Computed values

vdW-DF-C09 predicts that fluorite-type lanthanum dihydride (Fm-3m, No. 225) has a ΔHf of -0.74 eV atom⁻¹. Experimentally, it has a formation enthalpy of -49.6 kcal/mol (dissociation pressure). rigid-ion Morse (force field) predicts that BaCa2MgSi2O8 (P-3, No. 147) has a cell volume per atom of 12.7 Å³/atom. As measured, BaCa2MgSi2O8 (P-3) has a volume of 12.38 Å³/atom (diffraction).